Simulation summary

ZnF₂ in Fm3̄m | HSE06@PBE | calculated electronic band gap 5.52 eV; vs experiment: ZnF2 (P42/mnm): band gap 7.0 eV
Ge₂Si in P3m1 | DFT-PBEsol | calculated electronic band gap 0.44 eV
SnBr₂ in Pnma, -3.6% biaxial strain in the (001) plane | HSE06@PBE | calculated electronic band gap 2.96 eV; vs experiment: unstrained SnBr2 (Pnma): band gap 3.4 eV
TaYBr₇Cl in P1 | PBE+D3(BJ) | calculated electronic band gap 1.45 eV
Mn₂LiNaO₄ in P2, -3% uniaxial strain along [001] | HSEsol | calculated electronic band gap 3.34 eV
α-PbO, -1.5% biaxial strain in the (001) plane | HSE06@PBE | calculated electronic band gap 1.83 eV; vs experiment: PbO (P4/nmm): band gap 1.94 eV (an indirect gap, at 300 K, by optical absorption, on a single crystal)
NaTlI₂ in P4/mmm | r²SCAN+rVV10 | calculated electronic band gap 2.25 eV
Zn₄MgS₅ in I4̄m2 | B3LYP | calculated electronic band gap 3.67 eV
GaTaCl8 in P2 | DFT-PBE | calculated electronic band gap 2.73 eV
Ga3Al2Sb5 in Imm2 | HSE06@PBE | calculated electronic band gap 1.09 eV; vs experiment: Al0.4Ga0.6Sb (alloy, F-43m): band gap 1.16 eV (300 K, cast ingot, p-type 8.6e17 to 2.8e18 cm-3, optical)
AlGa₂InO₆ in R3, +3% biaxial strain in the (0001) plane | revPBE | calculated electronic band gap 2.00 eV
AlGa₃As₄ in P3m1 | DFT-PBE | calculated electronic band gap 0.41 eV; vs experiment: Ga0.75Al0.25As (alloy, F-43m): band gap 1.81 eV (film, 300 K, direct, reflectivity)
Sn2ZnO3, sheet | vdW-DF-C09 (remark: doubtful: it relaxed to a cell whose proportions differ from the given one's by over 8%) | calculated electronic band gap 2.49 eV
CsCl-type RbBr in Pm3̄m | HSE06@PBE | calculated electronic band gap 5.17 eV; vs experiment: RbBr (Fm-3m): band gap 7.7 eV (single crystal)
SnPb₆S₇ in R3̄, -3% uniaxial strain along [11-20], other dimensions held | DFT-HSE06 | calculated electronic band gap 0.20 eV
MgCdSiGeO6 in R3, +1.5% biaxial strain in the (0001) plane | DFT-PBE | calculated electronic band gap 2.60 eV
HfTiGe₂Si₂ in C2 | DFT-PBEsol | calculated electronic band gap 0.00 eV
cubic TiSnO₃ in Pm3̄m | revPBE | calculated electronic band gap 1.13 eV; vs experiment: TiSnO3 (R-3): band gap 1.82 eV (powder, diffuse reflectance)
TaAlO₄ in Pc | DFT-HSE06 | calculated electronic band gap 4.93 eV
ScBAlN₃ in P3m1 | PBE0 | calculated electronic band gap 2.19 eV
PbSiCSn in P3m1 | r²SCAN+rVV10+SOC | calculated electronic band gap 0.00 eV
Ta₃MnLi₂O₈ in R3m, +3% uniaxial strain along [0001], other dimensions held | DFT-PBE | calculated electronic band gap 0.00 eV
graphite (C) in P6₃/mmc | DFT-PBEsol | calculated electronic band gap 0.00 eV; vs experiment: band gap 0.0 eV (graphite, 0 K)
VTiO₄ in Pmmm, -1.5% biaxial strain in the (001) plane, other dimensions held | DFT-PBEsol | calculated electronic band gap 0.00 eV